* B1 BaS: PBEsol conduction-band effective mass 0.42 m0
* HfSiC2 (P3m1), uniaxial strain ∥ [1-100]: +3%, transverse dimensions constant: PBEsol theoretical bandgap energy 1.34 eV
* LiAg3Br4 (Pm-3m): PBE conduction-band effective mass 0.21 m0
* cubic LaH2: LDA DOS near E_F (about ±0.2 eV) 0.314 states/eV per atom, average Fermi velocity 5.121 10⁵ m/s
* AgMo3 (Pm-3m): EAM (force field) bulk modulus B 154 GPa
* ZrNiSn half-Heusler: PBEsol VRH Poisson's ratio 0.253, longitudinal wave velocity of the polycrystalline aggregate 5.491 km/s, polycrystalline shear wave velocity 3.157 km/s, Debye temperature from elastic constants 393.7 K [experiment: Poisson's ratio 0.262 (half-Heusler, polycrystal, RUS), Debye temperature 398 K (from elastic constants, speeds of sound)]
* CdMgSSe (P3m1): GLLB-SC theoretical smallest direct gap 3.247 eV
* fcc Ir (Fm-3m), +1.5% biaxial strain in the (001) plane: optB86b-vdW in-plane ρ_0 × λ (⊥ c) 3.681 10⁻¹⁶ Ω m², bulk resistivity × MFP, c direction 3.924 10⁻¹⁶ Ω m², energy difference ΔE with respect to the unstrained lattice 12.61 meV atom⁻¹, mean in-plane normal stress in the tension-positive convention 9.169 GPa
* NbP (I41md), P = 12 GPa: r2SCAN theoretical bandgap energy 0.00 eV [experiment: NbP (I41md) at ambient pressure: band gap 0 eV (a metal, no gap)]
* zinc-blende BeO: PET-OMAD-S (machine-learned potential) atomic volume 6.9 Å^3/atom [experiment: BeO (P63mc): volume 6.90 Å³/atom (diffraction)]
* Nb, P = 10 GPa: r2SCAN atomic volume 17.1 Å^3/atom [experiment: Nb (Im-3m) at ambient pressure: volume 17.98 Å³/atom (diffraction)]
* half-Heusler HfPtGe (F-43m): PBEsol directionally averaged hole effective mass (harmonic mean) 0.326 m0, Hill shear modulus 66.35 GPa, Young's modulus E in the Hill approximation 175.7 GPa, elastic stiffness c11 229.0 GPa, elastic stiffness c12 135.2 GPa
* TiNbAl2 (I4/mmm): r2SCAN atomic volume 16.3 Å^3/atom
* B2 AgCd: WC (remark: without LO-TO splitting) highest phonon wavenumber at q = 0 (without LO–TO splitting) 138 cm⁻¹
* MgCu2-type LaAl2: PBE DOS near E_F (about ±0.2 eV) 0.632 states/eV per atom
* NbIr (P4/mmm): optB86b-vdW bulk modulus B 272 GPa [experiment: bulk modulus 301 GPa (CuAu type)]
* HfWN (P3m1): PBEsol elastic stiffness c13 185.6 GPa, elastic stiffness c33 470.6 GPa, elastic stiffness c44 129.4 GPa, unscreened plasma energy averaged over polarisation directions 5.091 eV, Drude plasma frequency for light polarized in the basal plane 4.894 eV, c-axis Drude plasma frequency 5.464 eV
* MgSnN2 (R-3m): PBEsol atomic volume 11.2 Å^3/atom
* ZrN (P63/mmc): r2SCAN atomic volume 12.1 Å^3/atom [experiment: ZrN (Fm-3m): volume 11.99 Å³/atom (diffraction)]
* fluorite CdF2 (Fm-3m), on the lattice of CaF2: PBEsol lowest optical phonon frequency at Γ (imaginary shown as negative) 199.8 cm⁻¹
* CsK2Bi (Fm-3m): PBEsol lowest optical phonon frequency at Γ (imaginary shown as negative) 41.08 cm⁻¹
* CaBr2 (Fm-3m): RPBE theoretical bandgap energy 4.08 eV
* NaAlSi (P4/nmm): PBEsol bulk resistivity × MFP, c direction 582.8 10⁻¹⁶ Ω m²
* alpha-Sn, P = 2 GPa: MS2 DOS near E_F (about ±0.2 eV) 0.027 states/eV per atom
* B1 LaP, ε_[001] = +1.5%, uniaxial: LDA (VWN) DOS near E_F (about ±0.2 eV) 0.095 states/eV per atom
* rock-salt SrSe (Fm-3m), ε_biax = -3.6% in the (001) plane: GW (G₀W₀@PBE) theoretical smallest direct gap 3.882 eV [experiment: unstrained SrSe (NaCl structure, Fm-3m): smallest direct gap 4.47 eV (2 K, at X)]
* cubic Rb2Te: r2SCAN atomic volume 52.2 Å^3/atom
* hexagonal TiB2, ε_biax = -4.5% in the (0001) plane: PBEsol (remark: doubtful) c-axis electron-phonon resistivity at 300 K 4.902 uOhm cm, e-ph coupling constant 0.093 [experiment: unstrained TiB2 (P6/mmm): resistivity 6.5 μΩ cm (single crystal, along c, 293 K)]
* NiAgAl (I4mm): PET-OMat-S (machine-learned potential) atomic volume 14.1 Å^3/atom
* Al2Cu (P-3m1): PBEsol lattice parameter a 2.833 angstrom, c-axis lattice parameter 6.172 angstrom, density ρ 4.548 g/cm³, avg. NN distance r_NN 2.547 angstrom [experiment: Al2Cu (I4/mcm): density 4.35 g/cm³]
* wurtzite CdS, P = 2 GPa: PBEsol theoretical bandgap energy 1.15 eV [experiment: CdS (P63mc) at ambient pressure: band gap 2.42 eV]
* Hf2Pd (I4/mmm), ε_biax = +1% in the (001) plane: r2SCAN theoretical bandgap energy 0.00 eV